formula & symmetry & experimental value & functional & formation energy per atom [eV/atom] \\
\hline
Te2Cl & C2/m & - & r2SCAN+D4 & -0.30 \\
CoIr5 & P4/nmm & - & DFT (r2SCAN) & 0.02 \\
cattierite (CoS2) & - & formation enthalpy = -153 kJ/mol & r2SCAN+rVV10 & -0.50 \\
LiAlSiO4 & Pc & LiAlSiO4 (eucryptite): formation enthalpy = -507.1 kcal/mol (298 K) & hybrid DFT (HSE06) & -2.90 \\
NaLiMn2F6 & Pc & - & DFT (r2SCAN) & -2.95 \\
thortveitite-type Sc2Ge2O7 & - & - & DFT (r2SCAN) & -2.76 \\
cubic perovskite SrFeO3 & Pm-3m & - & r2SCANh & -2.27 \\
KNaThF6 & P-3 & - & DFT (r2SCAN) & -3.87 \\
MgOsSi2 & Cmcm & - & DFT (r2SCAN) & -0.33 \\
RbNiO2 & I-42d & - & r2SCAN+rVV10 & -1.29 \\
LiAuO2 & C2/m & - & DFT (r2SCAN) & -0.94 \\
Li2YCuAs2 & P3m1 & - & DFT (r2SCAN) & -1.00 \\
Sr2Ac6O11 & R-3m & - & DFT (r2SCAN) & -3.43 \\
1T-SnSe2 & - & formation enthalpy = -124.7 kJ/mol (298 K) & r2SCAN+rVV10 & -0.44 \\
SrEuNBr & P2/m & - & DFT (r2SCAN) & -1.55 \\
ScRhSi & Pnma & - & DFT (r2SCAN) & -1.17 \\
Ta3Os9Si3B2 & P-62m & - & DFT (r2SCAN) & -0.46 \\
YAu6Cd & P4/mmm & - & DFT (PBE) & -0.39 \\
CsBrF & I4/mmm & - & DFT (r2SCAN) & -1.97 \\
Li2CoSi2N5 & Cmc21 & - & DFT (r2SCAN) & -0.68 \\
LuRu3Be2 & P6/mmm & - & DFT (r2SCAN) & -0.21 \\
MnIr4Zn2Sn & P4/mmm & - & DFT (r2SCAN) & -0.28 \\
Ca2Be3O5 & P-421m & - & DFT (r2SCAN) & -2.90 \\
V2O5 & P4/nmm & V2O5 (Pmmn): formation enthalpy = -373 kcal/mol (298 K) & r2SCAN+U & -2.26 \\